Task: estimate the LDA result for the iron nickel boride FeNiB2 (space group #31).
Answer: calculated band-gap energy 0.00 eV

Q: What does HSE give for a nanosheet of gallium selenide GaSe?
A: The calculated band-gap energy is 2.99 eV.

Q: What does GLLB-SC give for the mercury telluride HgTe (space group #154)?
A: The calculated band-gap energy is 1.07 eV.
Experiment gives HgTe (phase not stated) a band gap of 0.0 eV (zero-gap material).

Task: estimate the MS2 result for a sheet of HfSTe (two layers, turned 180°, Te over Te).
Answer: calculated band-gap energy 0.00 eV

Q: What does HSE06@PBE give for ordered LiTa0.5Nb0.5O3 (space group #146) (m/n superlattice, m = 2, n = 2)?
A: The calculated band-gap energy is 5.45 eV.

Task: estimate the PBEsol+SOC result for fcc Al.
Answer: calculated band-gap energy 0.00 eV
In the lab, Al (Fm-3m) shows a band gap of 0 eV (a metal, no gap).

Task: estimate the GGA-PBEsol result for MnCoPt2Pd2Ni2 (space group #47) (m/n superlattice, m = 2, n = 2).
Answer: calculated band-gap energy 0.00 eV

Q: What does rev-vdW-DF2 give for a nanosheet of bismuth telluride Bi2Te3 (bilayer, parallel stacking, Te above subsurface Te)?
A: The calculated band-gap energy is 0.56 eV.

Task: estimate the PBE+D3(BJ) result for a sheet of ZnIn2S4 (two layers, parallel, S over a deeper S).
Answer: calculated band-gap energy 0.00 eV

Task: estimate the HSE06@PBE result for HgPbMg2Se4 (space group P3m1) (1 + 1 superlattice).
Answer: calculated band-gap energy 1.60 eV

Q: What does PBE0@PBE give for anatase-type ZrO2 (space group I41/amd)?
A: The calculated band-gap energy is 6.58 eV.
In the lab, ZrO2 (P21/c) shows a band gap of 5.5 eV.

Q: What does HSE06@PBE give for HCaOCl (space group #186)?
A: The calculated band-gap energy is 6.84 eV.

Task: estimate the GW (G0W0@PBE) result for AlBNP (space group #156).
Answer: calculated band-gap energy 2.23 eV

Task: estimate the PBE+D3(BJ) result for a nanosheet of VTeSe (two stacked monolayers, same orientation, selenium over hollow sites).
Answer: calculated band-gap energy 0.00 eV

Task: estimate the HSE result for ordered TlAlS0.5Se1.5 (space group #156).
Answer: calculated band-gap energy 1.32 eV

Q: What does GGA-PBEsol give for ordered Sn0.5Si0.5C (space group #186)?
A: The calculated band-gap energy is 1.03 eV.

Q: What does GGA-PBEsol give for Ta2HfNbV2C4 (space group Pc) (2 + 2 superlattice)?
A: The calculated band-gap energy is 0.00 eV.

Q: What does HSE give for a nanosheet of tungsten sulfide WS2?
A: The calculated band-gap energy is 2.43 eV.

Q: What does r2SCAN+rVV10 give for HfSSe (space group #12)?
A: The calculated band-gap energy is 0.89 eV.

Q: What does PBEsol0 give for ordered PbHf0.5Ti0.5N2 (space group #8) (m/n superlattice, m = 1, n = 1)?
A: The calculated band-gap energy is 3.44 eV.

Task: estimate the LDA result for a sheet of In2SeS (two layers, parallel, S over Se).
Answer: calculated band-gap energy 1.12 eV

Task: estimate the r²SCAN result for Hf2PtGa (space group Pmmm).
Answer: calculated band-gap energy 0.00 eV

Task: estimate the HSE06@PBE result for ordered Al0.5Ga0.5P0.5As0.5 (space group #25) (m/n superlattice, m = 1, n = 1).
Answer: calculated band-gap energy 1.89 eV

Task: estimate the GGA-PBEsol result for the copper telluride Cu3Te2 (space group #99).
Answer: calculated band-gap energy 0.00 eV